{"compound": "zinc antimonide Zn2Sb", "space_group": "P4/nmm, No. 129", "method": "PBEsol", "volume [Å³/atom]": 18.6}
{"compound": "hafnium cadmium aluminum carbide Hf4CdAlC2", "space_group": "P-6m2, No. 187", "method": "PBE", "volume [Å³/atom]": 17.3}
{"compound": "CuF4P", "space_group": "Cmmm, No. 65", "system": "under 12 GPa", "method": "PET-OMat-S (machine-learned potential)", "volume [Å³/atom]": 11.4}
{"compound": "lithium hafnium oxide Li8HfO6", "space_group": "R-3, No. 148", "system": "(0001)-plane biaxial strain: +2%", "method": "PET-OMat-S (machine-learned potential)", "volume [Å³/atom]": 9.2}
{"compound": "C3Si2Ti", "space_group": "P3m1, No. 156", "method": "LDA", "volume [Å³/atom]": 10.9}
{"compound": "CV2", "space_group": "P-3m1", "system": "+1.5% biaxial strain in the (0001) plane", "method": "MACE-MPA-0 (machine-learned potential)", "volume [Å³/atom]": 11.1, "lab value": "unstrained CV2 (Pbcn): volume 10.99 Å³/atom (diffraction)"}
{"compound": "Pb3P2As4Cl4", "space_group": "P3m1", "method": "optB88-vdW", "volume [Å³/atom]": 28.3}
{"compound": "ordered Ga0.2In0.8P0.8As0.2", "space_group": "R3m, No. 160", "method": "GFN1-xTB (tight binding)", "volume [Å³/atom]": 25.8}
{"compound": "ordered Ga0.8Al0.2As0.4Sb0.6", "space_group": "R3m, No. 160", "method": "PET-OMat-S (machine-learned potential)", "volume [Å³/atom]": 27.6}
{"compound": "Li2BiSbO6", "space_group": "P4/m", "system": "at 6 GPa", "method": "PBE", "volume [Å³/atom]": 11.9}
{"compound": "tantalum vanadium selenide TaVSe5", "space_group": "Pm, No. 6", "system": "under 6 GPa", "method": "PET-MAD-S 1.6+D3(BJ) (machine-learned potential)", "remark": "doubtful: it relaxed to a cell whose proportions differ from the given one's by over 8%", "volume [Å³/atom]": 21.8}
{"compound": "ordered WS0.5Se1.5", "space_group": "P3m1, No. 156", "system": "uniaxial strain ε = -0.5% along [1-100]", "method": "GFN1-xTB (tight binding)", "volume [Å³/atom]": 18.3}